Task: estimate the HSE06 result for Nb10PbSi [C2/m, monoclinic].
Answer: theoretical band gap 0.00 eV

Task: estimate the evGW0@r2SCAN result for Br6PbRbTl [P312, trigonal] (ε_biax = -0.75% in the (11-20) plane).
Answer: theoretical band gap 3.60 eV

Task: estimate the HSE06 result for CoSn2 [Fm-3m, cubic] (ε_biax = -1% in the (001) plane).
Answer: theoretical band gap 0.00 eV

Task: estimate the AM05 result for CdSe [Fm-3m, cubic] (ε_biax = +1.2% in the (110) plane).
Answer: theoretical band gap 0.00 eV
Measurements on unstrained CdSe (P63mc) find a band gap of 1.7 eV (bulk).

Q: What does WC give for N2Sc3 [P-3m1, trigonal] ((0001) biaxial strain, ε_∥ = +1.5%, ε_⊥ = 0)?
A: The theoretical band gap is 0.00 eV.

Task: estimate the HSE06 result for 3R-AgInO2 ((11-20) biaxial strain, ε_∥ = +1.6%, ε_⊥ = 0).
Answer: theoretical band gap 1.52 eV
Experiment gives unstrained AgInO2 (3-layer polytype, R-3m) a band gap of 2.1 eV (powder, diffuse reflectance).

Q: What does r²SCAN give for Zr3CuGa5 [P-62m]?
A: The theoretical band gap is 0.00 eV.

Task: estimate the LDA result for Bi2Na [Fd-3m, cubic].
Answer: theoretical band gap 0.00 eV

Task: estimate the PBEsol result for CsCl-type MnNi (uniaxial [110] strain of +1.6%).
Answer: theoretical band gap 0.00 eV
When unstrained MnNi (L1_0, P4/mmm) is measured, the band gap is 0 eV (a metal, no gap).

Q: What does LDA give for Cu2InPt2Sn [I4mm, tetragonal]?
A: The theoretical band gap is 0.00 eV.

Q: What does r²SCAN give for HfNbW2C4 [Cmmm]?
A: The theoretical band gap is 0.00 eV.

Q: What does PBEsol give for AlAuF6 [R-3, rhombohedral] (using the CuAlF6 cell parameters) (remark: doubtful: a missing or small moment may come from starting with too little spin, or none)?
A: The theoretical band gap is 0.00 eV.